First-principles data

1. K4ZnAs2 (space group R-3m): HSE06@PBE calculated Eg (direct) 1.398 eV
2. hawleyite (cadmium(II) sulfide): PBE0 calculated Eg (direct) 2.879 eV [measured: band gap 2.4 eV (sphalerite)]
3. cubic boron monophosphide: PBE+D3(BJ) calculated Eg (direct) 3.463 eV [measured: BP (F-43m): smallest direct gap 4.25 eV (film, photo- and electroreflectance)]
4. strontium nitride chloride (Sr2NCl) (space group R-3m): LDA calculated Eg (direct) 1.659 eV
5. wurtzite mercuric sulfide (space group P63mc): HSEsol calculated Eg (direct) 0.404 eV [measured: HgS (P3121): band gap 2.1 eV (red form)]
6. NaNCO (space group R3m), (11-20) biaxial strain, ε = +2%: HSE06@PBE calculated Eg (direct) 6.020 eV
7. HAlO2 (space group Pmn21): HSE06@PBE calculated Eg (direct) 7.979 eV
8. InAlPAs (space group Pmm2), -1.5% biaxial strain in the (001) plane, other dimensions held: HSE06@PBE calculated Eg (direct) 1.995 eV
9. wurtzite InN (space group P63mc), at 20 GPa: HSE06+D3(BJ) calculated Eg (direct) 1.197 eV [measured: InN (wurtzite, P63mc) at ambient pressure: band gap 0.7 eV (298 K, approximate)]
10. TlYTe2 (space group R-3m): PBEsol calculated Eg (direct) 1.108 eV
11. KF (space group Fm-3m), at 5 GPa: GW (G0W0 from PBE) calculated Eg (direct) 10.49 eV [measured: KF (Fm-3m) at ambient pressure: optical gap 9.8 eV (lowest absorption peak)]
12. CuAu-ordered GaAlN2: PBEsol calculated Eg (direct) 2.776 eV
13. CdSnSSe (space group R3m), on the lattice of PbSnSSe: HSE06 calculated Eg (direct) 0.947 eV
14. zinc(II) oxide (ZnO) (space group F-43m): r2SCAN calculated Eg (direct) 1.158 eV [measured: band gap 3.27 eV (zinc blende)]
15. gallium(III) phosphide (GaP), (001) biaxial strain, ε = -1.5%: GW (G0W0 from PBE) calculated Eg (direct) 2.880 eV [measured: unstrained GaP (zincblende, F-43m): smallest direct gap 2.8 eV (Γ15v to Γ1c)]
16. GaAlAs2 (space group P3m1): HSE06@PBE calculated Eg (direct) 1.464 eV
17. K4CdSb2 (space group R-3m), lattice parameters set to K4CdAs2 values: PBE0@PBE calculated Eg (direct) 2.432 eV
18. antifluorite dilithium telluride (space group Fm-3m): HSE06 calculated Eg (direct) 3.980 eV
19. Al3AsSb2 (space group I-4m2): r2SCAN+D3(BJ) calculated Eg (direct) 1.332 eV
20. In2AlSb3 (space group I-4m2), lattice parameters set to Ga2AlSb3 values: HSE06@PBE calculated Eg (direct) 1.564 eV
21. ScAl2N3 (space group P3m1), on the lattice of GaAl2N3: HSE06 calculated Eg (direct) 4.324 eV
22. RbO3Br (space group R3m), (0001) biaxial strain, ε = +0.5%: PBEsol calculated Eg (direct) 3.731 eV
23. zinc-blende aluminium phosphide, +1% uniaxial strain parallel to [001]: HSE06@PBE calculated Eg (direct) 4.093 eV [measured: unstrained AlP (cubic, F-43m): smallest direct gap 3.6 eV (4.2 K, at Γ point)]
24. B1 calcium sulphide: GW (G0W0 from LDA) calculated Eg (direct) 5.002 eV [measured: smallest direct gap 5.34 eV (NaCl type, single crystal, 2 K, direct gap at X point)]
25. beta-dimagnesium silicide, +1.5% uniaxial strain parallel to [001]: LDA (remark: doubtful: the gap is so narrow that the bands may be crossed or inverted) calculated Eg (direct) 1.723 eV [measured: unstrained Mg2Si (fluorite, Fm-3m): smallest direct gap 2.1 eV (Γ15 to Γ1 transition, from optical spectra)]
26. brucite MgH2O2: r2SCAN calculated Eg (direct) 5.253 eV
27. BeZnS2 (space group P-4m2), +1% uniaxial strain along [100]: PBE calculated Eg (direct) 3.211 eV
28. B2AsSb (space group P-4m2), at a pressure of 4 GPa: PBEsol calculated Eg (direct) 0.797 eV
29. HP3-silicon(IV) sulfide, (001) biaxial strain, ε = -1.5%: PBEsol calculated Eg (direct) 2.919 eV
30. lithium bromide (LiBr) (space group Fm-3m), lattice parameters set to LiCl values: GW (G0W0 from PBEsol) calculated Eg (direct) 8.220 eV [measured: unstrained LiBr (NaCl structure, Fm-3m): band gap 7.6 eV]
31. Si2GeSn (space group Pmm2), +2.25% biaxial strain in the (001) plane: PBE0 (remark: doubtful: the step to a band edge, which was taken from another method's bands, may not hold here) calculated Eg (direct) 1.510 eV
32. BeZnSeTe (space group P3m1), +0.75% biaxial strain in the (0001) plane: HSE06@PBE calculated Eg (direct) 2.157 eV